## ordered Mg₀.₇₅Cd₀.₂₅O (space group Imm2)
AM05 results
average electron effective mass: 0.30 m_0

## cubic perovskite NbBaO₃ (space group Pm3̄m)
SCAN results
cell volume per atom: 13.7 Å³ per atom
experiment: volume 13.18 Å³/atom (diffraction)

## IrCsRb₂Cl₆ (space group I4/m)
SCAN0 results
cell volume per atom: 32.0 Å³ per atom

## CdPb₄STe₄ (space group R3̄m), +2% uniaxial strain along [1-100]
HSE06 hybrid DFT results
length of lattice vector a: 4.528 Å
c-axis lattice parameter: 54.29 Å
theoretical density: 7.773 g cm⁻³
nearest-neighbor distance averaged over all atoms: 3.090 Å
minimum first-shell coordination distance d_min of S: 3.006 Å
distance from sulfur to the furthest atom in its first coordination sphere: 3.103 Å

## CuSrLiF₆ (space group P312), +2.25% uniaxial strain along [1-100]
HSE06 hybrid DFT results
lowest zone-centre optic mode frequency (negative when imaginary): 91.24 1/cm

## TiHfC (space group Pmn2₁)
PET-OMat-S (machine-learned potential) results
remark: without LO-TO splitting
top zone-centre optical mode: 615 1/cm

## CoGaGe (space group F-43m)
DFT-LDA results
electronic DOS in a window of about ±0.2 eV centered on the Fermi energy: 0.632 states/eV per atom
average Fermi velocity: 5.980 10⁵ m/s

## In₇P₆Sb (space group R3m), +1.5% shear strain between [1-100] and [11-20]
PBE0+SOC results
calculated E_g^dir: 0.383 eV
strain energy E_s: 0.767 meV per atom
shear stress τ: 0.600 GPa

## Au₃PdSc₂ (space group P4mm)
DFT (PBEsol) results
lowest zone-centre optic mode frequency (negative when imaginary): 68.61 1/cm

## KSeAsS (space group Cc)
DFT (PBEsol) results
cell volume per atom: 31.0 Å³ per atom

## PtSn₂Ti₂S₁₀ (space group P3̄m1)
r2SCAN+rVV10 results
hole effective mass m_h* harmonically averaged over directions: 1.314 m_0

## Pb₂SiGeC₂ (space group P3m1)
DFT (PBEsol) results
remark: doubtful: the cell and its end members may not have kept one structure
enthalpy of mixing ΔH_mix from the P3m1 end members Pb₂SiGe₃ and Pb₂SiC₃: -95.75 meV per atom

## ordered In₀.₂₅Al₀.₇₅Sb (space group I4̄2m), +2% biaxial strain in the (100) plane, other dimensions held
DD-r2SCANH results
calculated E_g^dir: 1.457 eV

## wurtzite BeO (space group P63mc), +1% uniaxial strain along [11-20]
DFT (PBEsol) results
strain energy E_s: 0.706 meV per atom
σ_uniaxial (tensile > 0): 3.801 GPa

## CdZn3Se4 (space group R3m), +1.2% biaxial strain in the (11-20) plane
HSE06 hybrid DFT results
calculated band gap: 1.73 eV
experiment: CdZn3Se4 (alloy, F-43m): band gap 2.46 eV (film, 15 K, photoluminescence)

## LaCsTeSe (space group R3m)
DFT (PBEsol) results
average electron effective mass: 0.65 m_0

## zinc(II) selenide (space group P4₂/mnm)
DFT (PBEsol) results
energy relative to zinc blende: 52.61 meV per atom

## InGaNBi (space group P3m1)
r2SCAN+SOC results
E_form: 0.15 eV per atom

## CuPtLa₂ (space group Amm2), -2.4% biaxial strain in the (100) plane
HSE06 hybrid DFT results
cell volume per atom: 25.1 Å³ per atom

## BeZn4SeTe4 (space group Imm2), +1.5% biaxial strain in the (001) plane
DD-r2SCANH+SOC results
calculated band gap: 2.44 eV

## Pt3Ni2 (space group C2/m)
DFT (PBEsol) results
E_form: -0.05 eV per atom

## VLiS₃ (space group Cm)
r2SCAN meta-GGA results
average electron effective mass: 1.61 m_0

## ordered BaS₀.₂₅Se₀.₇₅ (space group R3̄m)
SevenNet-l3i5 (machine-learned potential) results
VRH shear modulus G: 17.64 GPa
E_VRH: 45.26 GPa
second-order elastic constant C11: 57.20 GPa
second-order elastic constant C12: 21.97 GPa
second-order elastic constant C13: 25.61 GPa
second-order elastic constant C33: 52.50 GPa

## AgLaMg₄ (space group P4/mmm)
DFT (PBEsol) results
remark: doubtful
electronic DOS in a window of about ±0.2 eV centered on the Fermi energy: 0.566 states/eV per atom

## MoV₂TiO₆ (space group R3), +1.2% biaxial strain in the (11-20) plane
MS-B86bl results
remark: doubtful
calculated band gap: 0.15 eV

## SnTi₄C₂Se (space group P6̄m2)
DFT (PBEsol) results
bulk modulus B_0: 157 GPa

## Pb₄PdPt (space group P4/mmm)
r2SCAN meta-GGA results
lowest zone-centre optic mode frequency (negative when imaginary): 36.84 1/cm

## FeCuBaYO₅ (space group P4mm), +2% uniaxial strain along [001], other dimensions held
DFT (PBEsol) results
remark: not the ground state
calculated band gap: 0.00 eV

## YCoSi (space group P4/nmm)
HSE06 hybrid DFT results
remark: doubtful: it relaxed to a cell whose proportions differ from the given one's by over 8%
cell volume per atom: 18.4 Å³ per atom

## Ru4Al3Sn (space group Pmmm)
r2SCAN meta-GGA results
theoretical density: 8.903 g cm⁻³
nearest-neighbor distance averaged over all atoms: 2.590 Å
length of lattice vector a: 3.056 Å
lattice parameter b: 4.298 Å
c-axis lattice parameter: 8.577 Å
average nearest-neighbor distance at the 8-coordinate Sn site: 2.663 Å

## NaYSTe (space group R3m), on the lattice of YInSTe
r2SCAN meta-GGA results
lowest zone-centre optic mode frequency (negative when imaginary): 62.38 1/cm

## Sn₂VTa (space group Imm2)
DFT (PBEsol) results
bulk modulus B_0: 127 GPa